crystal & symmetry & case & lab value & theory & result \\
\hline
TaScO₄ & I4₁md, No. 109 & - & - & HSE & calculated minimum vertical gap between the valence and conduction bands 5.12 eV; calculated E_gap with SO coupling 4.78 eV \\
Ba2(O2)5 & C2/m & - & - & r2SCAN+rVV10 & formation energy per atom -1.1 eV atom⁻¹ \\
W₃TaTi₅ & P31m, No. 157 & - & - & r²SCAN & volume 17 A^3/atom \\
K9Ni5Sn5O19 & P1 & neutral Sn vacancy, Sn-rich & - & r2SCAN+U & ΔEf 1.4 eV \\
KTe₄ & P2₁/c, No. 14 & - & - & r2SCAN+rVV10 & calculated minimum vertical gap between the valence and conduction bands 0.73 eV \\
B20 FeGe & P213 & (100) surface & - & RPBE & adsorption energy of COOH calculated with the RPBE functional -0.25 eV; adsorption energy of HCOO calculated with the RPBE functional -1.05 eV; COOH adsorption energy minus HCOO adsorption energy using the RPBE functional 0.80 eV \\
BeIr₂SrB & P4/mmm, No. 123 & - & - & r²SCAN & G-modulus 61 GPa; Young's modulus E 150 GPa \\
Pt₃Ba₂Ge₃ & P6₃/mcm, No. 193 & - & - & r2SCAN+rVV10 & D_calc 8.39 g/cc; decomposition energy (negative if stable) 326 meV per atom; cohesion energy 4.95 eV atom⁻¹ \\
SnPd₂La & Pmma, No. 51 & - & - & r²SCAN & volume 22 A^3/atom \\
La₂Te₃O₁₂ & P-3m1, No. 164 & element: O, face: (0 0 1) & - & r²SCAN & O vacancy formation energy E_vac at the surface 1.49 eV \\
Ni₃Ge₅Si & P3m1, No. 156 & - & - & r²SCAN & D_calc 7.02 g/cc; decomposition energy (negative if stable) 98 meV per atom; cohesion energy 4.36 eV atom⁻¹; D(EF) 0.33 per eV per atom \\
AlGaAg₂Sc₄ & P4/mmm, No. 123 & (112) surface plane & - & r²SCAN & WF 3.9 eV \\
FeCo2B & Pnma & - & - & r²SCAN & formation energy per atom -0.2 eV atom⁻¹ \\
HfS₂ & Pnma, No. 62 & - & - & r2SCAN+rVV10 & G-modulus 30 GPa; Young's modulus E 73 GPa \\
CuRhAs & P4/nmm, No. 129 & - & - & r²SCAN & formation energy per atom -0.2 eV atom⁻¹ \\
IrGe & Pnma, No. 62 & - & - & r²SCAN & lowest antisite pair formation energy 2.89 eV \\
Ni10Zn8GeAs2 & P-3m1 & - & - & r²SCAN & volume 13 A^3/atom \\
BAs3N & P1 & - & - & r²SCAN & volume 23 A^3/atom \\
Al₆Li₂FrSb₃Te₆ & P-4m2, No. 115 & - & - & r2SCAN+D4 & calculated band-gap energy 1.5 eV \\
WZn₃N₄ & Pnma, No. 62 & - & WZn3N4 (Pmn21): band gap = 4.0 eV (powder, diffuse reflectance) & HSE & calculated minimum vertical gap between the valence and conduction bands 3.66 eV; calculated E_gap with SO coupling 3.56 eV; D_calc 7.13 g/cc; decomposition energy (negative if stable) 34 meV per atom \\
MoO2 & Pnma & - & MoO2 (P21/c): density = 6.47 g/cm³ (given as specific gravity); MoO2 (monoclinic, P21/c): cohesive energy = 5.9898 eV per atom (0 K) & r²SCAN & D_calc 6.57 g/cc; decomposition energy (negative if stable) 6 meV per atom; cohesion energy 5.87 eV atom⁻¹ \\
SiAs₂Se₄ & P4₂/m, No. 84 & (100) surface plane & - & r2SCAN+rVV10 & surface energy 0.3 J m⁻² \\
ZnGeN₂ & Pmc2₁, No. 26 & - & ZnGeN2 (Pna21): band gap = 3.3 eV (approximate value) & r²SCAN & calculated minimum vertical gap between the valence and conduction bands 1.76 eV \\
CuAl2-type NiZr₂ & - & (310) surface plane, NSP calculation & - & r²SCAN & surface energy 1.9 J m⁻² \\
Mn₆C₃Sb₂ & P4₂/m, No. 84 & face: (2 1 1) & - & r²SCAN & area-averaged γ of the equilibrium crystal shape (ECS) 0.95 J m⁻²; proportion of the equilibrium particle surface occupied by the dominant facet type 53 %; flatness of the equilibrium crystal shape 1; elongation of the equilibrium crystal habit 1.16; Wadell sphericity of the Wulff polyhedron 0.90; 5 nm particle formation energy 0.070 eV atom⁻¹ \\
Pt₃Ni₅ & R-3m, No. 166 & (10-11) surface plane & - & r²SCAN & surface energy 1.8 J m⁻² \\
CuPtO3 & P-1 & - & - & r2SCAN+U & compression modulus 171 GPa \\
Hf2Nb3Al2Si2 & Pnma & - & - & r²SCAN & volume 17 A^3/atom \\
Ge₂TeSe & Pmc2₁, No. 26 & - & - & HSE & calculated minimum vertical gap between the valence and conduction bands 1.20 eV; calculated E_gap with SO coupling 0.98 eV \\
Be3ScN3 & P63/mmc & - & - & r²SCAN & compression modulus 215 GPa \\
CuMgCaH₅ & Ama2, No. 40 & - & - & r²SCAN & D_calc 2.71 g/cc; decomposition energy (negative if stable) 34 meV per atom; cohesion energy 2.74 eV atom⁻¹ \\
Sn₃Pt₁₂Mn & P4/mmm, No. 123 & neutral missing Sn atom (v_Sn) & - & r²SCAN & vacancy-induced change in total magnetic moment -0.10 μ_B \\